Experiment gives NaCuZrS3 (Cmcm) a band gap of 1.4 eV (powder, diffuse reflectance). According to DD-RSH-CAM with spin-orbit coupling, NaCuZrS3 in Pnma has a calculated E_gap of 1.80 eV.

According to r2SCAN0, AgIrF7 in Pnma has a calculated E_gap of 3.10 eV.

According to r2SCAN+rVV10, tetragonal SnP has a calculated E_gap of 0.00 eV.

At the r2SCAN+U level, Li₅Cu₂Fe₅O₁₂ in C2 shows a calculated E_gap of 1.58 eV.

Measurements on MgSiAs2 (I-42d) find an optical gap of 1.83 eV (at an unstated temperature). According to G0W0 with spin-orbit coupling, chalcopyrite MgSiAs2 in I-42d has a calculated E_gap of 2.08 eV.

At the hybrid DFT (HSE06) level, HfSnO4 in Cmmm shows a calculated E_gap of 4.12 eV.

According to hybrid DFT (HSE06), Pb2O(SO4) in C2/m has a calculated E_gap of 4.44 eV.

At the DFT (r2SCAN) level, Sr2Zn3As2O2 in I4/mmm shows a calculated E_gap of 1.07 eV.

At the hybrid DFT (HSE06) level, Zr₃WN₆ in Cmc2₁ shows a calculated E_gap of 2.57 eV.

According to hybrid DFT (HSE06), BaHf₄N₆ in Cmcm has a calculated E_gap of 1.20 eV.

According to hybrid DFT (HSE06), CdIn4Sb4Se in R3m has a calculated E_gap of 0.32 eV.

According to hybrid DFT (HSE06), HgZn₃S₄ in Pmn2₁ has a calculated E_gap of 2.41 eV.